cesium copper carbide CsCuC2 (space group P42/mmc)
functional: DFT (r2SCAN)
remark: without LO-TO splitting
highest Γ-point phonon frequency: 1982 1/cm
experiment: highest zone-centre phonon 1945 cm⁻¹ (powder, Raman)

CuMnGaSe3 (space group Cm)
functional: DFT (r2SCAN)
remark: without LO-TO splitting
highest Γ-point phonon frequency: 261 1/cm

barium tin telluride BaSn2Te3 (space group P-3m1)
functional: r2SCAN+rVV10
remark: without LO-TO splitting
highest Γ-point phonon frequency: 134 1/cm

GeI6Mg2 (space group P-31m)
functional: r2SCAN+rVV10
remark: without LO-TO splitting
highest Γ-point phonon frequency: 238 1/cm

Fe2O7P2 (space group P-1)
functional: r2SCAN+U
remark: without LO-TO splitting
highest Γ-point phonon frequency: 1114 1/cm

ErTi2Ga4 (space group I4/mmm)
functional: DFT (r2SCAN)
remark: without LO-TO splitting
highest Γ-point phonon frequency: 284 1/cm

ordered Ga0.5Al0.5Te (space group P-6m2)
functional: r2SCAN+rVV10
remark: without LO-TO splitting
highest Γ-point phonon frequency: 438 1/cm

strontium magnesium sulfide SrMg2S3 (space group P-3m1)
functional: DFT (r2SCAN)
remark: without LO-TO splitting
highest Γ-point phonon frequency: 360 1/cm

cobalt chromium sulfide Co2CrS4 (space group Imma)
functional: DFT (r2SCAN)
remark: without LO-TO splitting
highest Γ-point phonon frequency: 395 1/cm

CaBe2Ge2-type Co2P2U
functional: DFT (r2SCAN)
remark: without LO-TO splitting
highest Γ-point phonon frequency: 400 1/cm

magnesium tantalum nitride Mg2TaN3 (space group Cmc21)
functional: DFT (r2SCAN)
remark: without LO-TO splitting
highest Γ-point phonon frequency: 860 1/cm

O2Si (space group I-43m)
functional: DFT (r2SCAN)
remark: without LO-TO splitting
highest Γ-point phonon frequency: 1209 1/cm
experiment: O2Si (rutile (stishovite), P42/mnm): highest zone-centre phonon 967 cm⁻¹ (Raman scattering)